DFT results

crystal	space group	case	theory	remark	result	experiment
ordered Sn0.4375Ge0.375Si0.1875	Pm	-	r2SCAN+rVV10	-	volume per atom 26.9 Å³/atom	-
In2Ga4PAs5	Pmm2	-3.6% [001] uniaxial strain	HSE06	-	calculated VBM–CBM gap 1.02 eV	-
C54-titanium disilicide	-	ε = +2.4% along [100], all other strain components zero	HSEsol	-	calculated VBM–CBM gap 0.00 eV	unstrained TiSi2 (Fddd): band gap 0 eV (a metal, no gap)
PtBiTe	Pmn21	on the lattice of PtSbTe	r²SCAN	-	average nearest-neighbor distance ⟨dNN⟩ 2.691 Å; mean distance d_avg of the 4 nearest atoms from the Bi site 2.806 Å	-
Y2H2SeS3	Pm	-0.75% uniaxial strain along [010]	PET-OMat-S+D3(BJ) (machine-learned potential)	without LO-TO splitting	highest phonon wavenumber at q = 0 (without LO–TO splitting) 2569 cm⁻¹	-
LiMg2Hf3Ir6	Immm	-	PET-OMat-S (machine-learned potential)	-	ΔHf -0.78 eV atom⁻¹	-
calcium silver silicide (CaAg3Si)	I4mm	-	LDA	-	density of electronic states g(E) within roughly 0.2 eV on either side of the Fermi level 0.452 states/eV per atom	-
Ge3Si	P3m1	-1% biaxial strain in the (0001) plane	PET-OMat-S (machine-learned potential)	-	total energy per atom referenced to zero strain 2.408 meV/atom; mean in-plane stress (negative in compression) -1.712 GPa	-
omega-phase titanium	-	+1.5% [0001] uniaxial strain	LDA	-	volume per atom 16.1 Å³/atom	unstrained Ti (P63/mmc): volume 17.66 Å³/atom (diffraction)
Ti2Cd intermetallic	P63/mmc	-	GGA-PBEsol	-	density of electronic states g(E) within roughly 0.2 eV on either side of the Fermi level 1.389 states/eV per atom; spin polarisation in the vicinity of the Fermi level -22.85 %; highest spin moment of any atom 0.736 Bohr magnetons	-
L12 Ni3In	-	+1.2% [001] uniaxial strain	r2SCAN+rVV10	-	density of electronic states g(E) within roughly 0.2 eV on either side of the Fermi level 0.688 states/eV per atom; avg. Fermi velocity vF 2.946 10⁵ m/s; spin polarisation in the vicinity of the Fermi level -63.84 %; highest spin moment of any atom 0.364 Bohr magnetons	-
Ba2Bi2O2Se3	C2/m	-	GGA-PBEsol	-	G_VRH 23.37 GPa; E_Hill 59.17 GPa; highest phonon frequency at q = 0 for the cell used in the calculation 517.6 cm⁻¹; VRH Poisson's ratio 0.266; speed of sound (longitudinal, polycrystalline) 3.268 km/s; polycrystalline shear wave velocity 1.845 km/s	-
ordered In0.6Al0.4P0.8As0.2	R3m	-	PET-MAD-S 1.6 (machine-learned potential)	-	ΔHf -0.48 eV atom⁻¹	-
WMo2S4Te2	Cm	+1% [010] uniaxial strain	PET-OMat-S+D3(BJ) (machine-learned potential)	-	total energy per atom referenced to zero strain 1.083 meV/atom; σ (uniaxial, tension positive) 1.690 GPa	-
CaGeTe2	R-3m	-	LDA	-	ΔHf -0.83 eV atom⁻¹	-
infinite-layer LaNiO2	-	-	GGA-PBEsol	-	lowest optical-branch frequency at the BZ center (negative for an imaginary mode) 108.5 cm⁻¹	-
potassium lanthanum titanium oxide (KLaTi2O6)	C2/m	-2% [010] uniaxial strain	r²SCAN	-	calculated direct band gap 3.965 eV	-
hafnium zirconium tin sulfide (HfZrSnS6)	R3	-	vdW-DF3-opt1	-	ΔHf -1.27 eV atom⁻¹	-
NbAl intermetallic	Fd-3m	-	PBEsol+DMFT	-	largest lasting magnetic moment of any d shell in the paramagnetic regime 0.136 Bohr magnetons; instantaneous d-shell moment (maximum over sites) 1.712 Bohr magnetons; quasiparticle mass renormalisation 1.115	-
K2VBr3F	Immm	-	HSE06	not the ground state; without LO-TO splitting	highest phonon wavenumber at q = 0 (without LO–TO splitting) 379 cm⁻¹	-
Sr2CaSbBr2Cl	P4/mmm	-	rMGGAC	doubtful: the run may have ended in a false, metastable or unconverged electronic or spin state	electron effective mass 0.44 m_e	-
Ti2PdN	R-3m	-	HSE12+SOC	-	calculated VBM–CBM gap 0.00 eV	-
magnesium silver tin telluride (MgAg2SnTe4)	I-42m	-	HSE06	doubtful: it includes the strain energy of another functional's geometry	ΔHf -0.43 eV atom⁻¹	-
NiAuAl2	P3m1	-	GGA-PBEsol	-	orientation-averaged ρλ product 9.666 10⁻¹⁶ Ω m²; basal-plane ρλ 9.927 10⁻¹⁶ Ω m²; ρλ figure of merit for c-axis transport 9.183 10⁻¹⁶ Ω m²; VRH Poisson's ratio 0.374; speed of sound (longitudinal, polycrystalline) 4.466 km/s; polycrystalline shear wave velocity 2.003 km/s	-